DFT results

Crystal, Symmetry, System, Theory, Remark, Result, measured
Ni7Si, Fm-3m, -2.4% uniaxial strain along [111], SevenNet-l3i5 (machine-learned potential), -, volume 10.6 Å³ per atom, -
P₈S₉, "R3̄m, rhombohedral", -, r2SCAN+D3(BJ), -, lattice constant a 3.406 Å; lattice constant c 92.35 Å; density 2.879 g/cm³; mean distance to the nearest neighbour 2.380 Å, -
HgLi₂Br₄, "I4̄, tetragonal", -, PBEsol+D3(BJ), doubtful: it includes the strain energy of another functional's geometry, energy relative to the I-42m order -2.201 meV/atom, -
BaKAs, "F4̄3m, cubic", in the KBaSb lattice, LAK, -, theoretical smallest direct gap 1.530 eV, -
ScInSi2, P-3m1, -, N12, -, density of states within about 0.2 eV of the Fermi level 0.385 states/eV per atom, -
Pb2NiF6, P-3m1, on the lattice of Ba2NiF6, PBEsol+DMFT, -, largest lasting moment of a d shell in the paramagnet 1.926 μB; largest instantaneous moment of a d shell 1.945 μB, -
Ba2SrRuS6, I4/m, -, MACE-MPA-0 (machine-learned potential), without LO-TO splitting, top optical phonon 287 cm⁻¹, -
CdMnSc₂C, "P4/mmm, tetragonal", in the Sc₂MnAuC lattice, LDA, doubtful, density of states within about 0.2 eV of the Fermi level 0.621 states/eV per atom, -
TaW4MoN6, P-6m2, -, r²SCAN, -, volume 10.3 Å³ per atom, -
beta-MoSi₂, "P6₂22, hexagonal", +0.8% biaxial strain parallel to (101̄0), HSE06, -, volume 13.3 Å³ per atom, unstrained MoSi2 (I4/mmm): volume 13.42 Å³/atom (diffraction)
Al₂Ni₃PdTi₂, "P3m1, trigonal", under uniaxial strain of +1% in the [11̄00] direction, EAM (force field), -, "energy relative to the unstrained cell 0.137 meV/atom; uniaxial stress, positive in tension 0.231 GPa", -
Y4PdO7, C2/m, -, SevenNet-0 (machine-learned potential), -, bulk modulus 125 GPa, -